{"compound": "BiPt", "space_group": "P6₃/mmc", "system": "lattice parameters set to PtSn values", "method": "LDA", "remark": "doubtful", "mean carrier speed at the Fermi energy [10⁵ m/s]": 8.864}
{"compound": "LaRbS₂", "space_group": "R3̄m", "experimental value": "a = 4.296, c = 22.93 Å (293 K, diffraction)", "method": "GGA-PBEsol", "ρ_calc [g/cm³]": 4.029, "average nearest-neighbor distance ⟨d_NN⟩ [Å]": 3.001, "a [Å]": 4.266, "lattice constant c [Å]": 22.63, "mean distance between the rubidium site and the 6 closest atoms [Å]": 3.350}
{"compound": "Nb₃W₅", "space_group": "R32", "method": "r²SCAN", "density of states within about 0.2 eV of the Fermi energy [states/eV per atom]": 0.740, "isotropic shear modulus μ (Hill approximation) [GPa]": 73.76, "VRH Young's modulus [GPa]": 201.9, "second-order elastic constant C11 [GPa]": 349.6, "second-order elastic constant C12 [GPa]": 193.6, "second-order elastic constant C13 [GPa]": 226.6}
{"compound": "MgCN₂", "space_group": "R3̄m", "system": "ε_biax = -1.2% in the (0001) plane", "method": "GGA-PBE", "V/N [Å^3/atom]": 11.1}
{"compound": "WNbSi₄", "space_group": "P4/mmm", "method": "r²SCAN", "E_form [eV atom⁻¹]": -0.37}
{"compound": "Ta", "space_group": "Im3̄m", "experimental value": "resistivity 13.5 μΩ cm (body-centered cubic, 293 K)", "method": "GGA-PBEsol", "electron-phonon resistivity at 300 K [μΩ-cm]": 12.5}
{"compound": "ZrSiC₂", "space_group": "R3m", "system": "[0001] axis strained uniaxially by +2.25%", "method": "SevenNet-l3i5 (machine-learned potential)", "V/N [Å^3/atom]": 14.1}
{"compound": "zincite (ZnO)", "system": "ε_biax = -0.75% in the (0001) plane", "experimental value": "unstrained ZnO (P63mc): band gap 3.2 eV (bulk)", "method": "GGA-PBE", "computed lowest direct bandgap [eV]": 0.792}